DFT results

When CoAs (space group Cmc21) is calculated with vdW-DF2, the calculated band gap is 0.00 eV. Measurements on CoAs (Pnma) find a band gap of 0 eV (a metal, no gap). When Ti3Al5 (space group Pmmm) (+3% biaxial strain in the (001) plane, other dimensions held) is calculated with rSCAN, the density of states within about 0.2 eV of the Fermi level is 0.552 states/eV per atom. When PbTiO3 (space group Amm2) (-3% (100) biaxial strain) is calculated with GW (G0W0@PBE), the calculated smallest direct gap is 3.835 eV. When A15 Mo3Pt (space group Pm-3n) is calculated with DFT-PBE, the volume is 15.7 Å³/atom. When Mo3Pt (Pm-3n) is measured, the volume is 15.50 Å³/atom (diffraction). When rutile TiO2 is calculated with DFT-PBEsol, the elastic constant C33 is 497.3 GPa, the elastic constant C44 is 119.1 GPa and the Poisson's ratio (Hill average) is 0.291. Experimentally, it has a C33 of 484 GPa (rutile, single crystal, 298 K, adiabatic), a C44 of 125 GPa (rutile, single crystal, 293 K) and a Poisson's ratio of 0.28 (296 K, purity 99.6%, sample density 4.01 g/cm3). We ran DFT-PBEsol on CdMgZn2Se4 (space group P-42m) (+2.4% biaxial strain in the (110) plane, other dimensions held) and found that its electron effective mass is 0.09 m_e. We ran HSE06@PBE on a sheet of InS (uniaxial strain of +4.5% parallel to the shortest primitive vector) and found that its calculated band gap is 2.41 eV. When BaSrTi2O6 (space group P4/mmm) (uniaxial strain ∥ [001]: +1.5%) is calculated with DFT-PBE, the energy relative to the unstrained cell is 1.936 meV/atom and the uniaxial stress, positive in tension is 3.407 GPa. When Na3Mn2SbO6 (space group C2/m) is calculated with DFT-r2SCAN, the magnetic moment is 0.00 μB/atom. When alpha-CoSO4 (pressurized to 1.5 GPa) is calculated with DFT-PBE, the volume is 11.4 Å³/atom. Experiment gives CoSO4 (Pnma) at ambient pressure a volume of 11.45 Å³/atom (diffraction). When Ga3AsSb2 (space group P3m1) is calculated with r²SCAN+D3(BJ)-ATM, the formation energy is -0.24 eV/atom. We ran DFT-r2SCAN on rocksalt HgTe (space group Fm-3m) and found that its density of states within about 0.2 eV of the Fermi level is 0.578 states/eV per atom and its mean Fermi velocity is 7.740 10⁵ m/s. When CdZn4O5 (space group R3m) is calculated with SevenNet-0 (machine-learned potential), the bulk modulus is 120 GPa. We ran LAK on Au2InSn2Sb (space group P-4m2) (remark: doubtful) and found that its density of states within about 0.2 eV of the Fermi level is 0.403 states/eV per atom. When CaGe2 (space group P63mc) is calculated with DFT-r2SCAN, the volume is 23.5 Å³/atom. When PbB2GeO6 (space group R-3) (+3% (0001) biaxial strain) is calculated with DFT (LDA), the calculated band gap is 3.27 eV.